CaYAgTe$_2$Se (Cmcm) | r2SCAN+rVV10 | bulk modulus B 49 GPa
SrSnS3 (Pnma) | r2SCAN | bulk modulus B 56 GPa
Y-Ni-Pb compound YNiPb (Pnma) | r2SCAN | bulk modulus B 91 GPa
BaSbF$_5$ (Pbcm) | r2SCAN | bulk modulus B 30 GPa
ZnAl4S7 (Pmn21) | r2SCAN+rVV10 | bulk modulus B 29 GPa
Mn$_2$VO$_6$ (manganese vanadium oxide) (P4$_2$/mnm) | r2SCAN+U | bulk modulus B 239 GPa
Sc$_2$PdGe$_2$ (scandium palladium germanide) (P4/mbm) | r2SCAN | bulk modulus B 114 GPa
K$_2$Pd(CN)$_4$ (potassium tetracyanopalladate) (P2$_1$/c) | r2SCAN | bulk modulus B 15 GPa
RuCuP (ruthenium copper phosphide) (Pmn2$_1$) | r2SCAN | bulk modulus B 166 GPa
Sc3RhGaAl2Ge2 (Amm2) | r2SCAN | bulk modulus B 113 GPa
Y3Ir2Si4 (C2/m) | r2SCAN | bulk modulus B 124 GPa
Mo-Pt-Zn compound MoPt$_5$Zn$_4$ (P4/mmm) | r2SCAN | bulk modulus B 212 GPa
CsCl-type nickel monosilicide | r2SCAN | bulk modulus B 201 GPa; vs experimental value: NiSi (Pnma): bulk modulus = 165 GPa (powder, 300 K, synchrotron X-ray diffraction in a diamond anvil cell)
Nb$_3$Se$_5$Cl$_7$ (P2$_1$/m) | r2SCAN+rVV10 | bulk modulus B 20 GPa
Nb-Fe-Pt compound NbFe$_2$Pt$_9$ (P4/mmm) | r2SCAN | bulk modulus B 253 GPa
Y-Sc-Cu compound YScCu (P$\bar{6}$2m) | r2SCAN | bulk modulus B 68 GPa
Co-Zn compound Co$_3$Zn (P4/mmm) | r2SCAN | bulk modulus B 178 GPa
YRu$_2$Si$_2$ (yttrium ruthenium silicide) (I4/mmm) | r2SCAN | bulk modulus B 160 GPa
Ni4AuAl5 (P4/mmm) | r2SCAN | bulk modulus B 169 GPa
NbNiP (Pnma) | r2SCAN | bulk modulus B 234 GPa
La-Ni-Ga compound LaNi$_3$Ga$_2$ (P6/mmm) | r2SCAN | bulk modulus B 125 GPa
Ni$_4$Au$_2$Si$_7$ (nickel gold silicide) (C2/m) | r2SCAN | bulk modulus B 167 GPa
Mg-Zn compound Mg$_8$Zn (I4/mmm) | r2SCAN | bulk modulus B 42 GPa
Y4AsSe3 (Pm-3m) | r2SCAN | bulk modulus B 85 GPa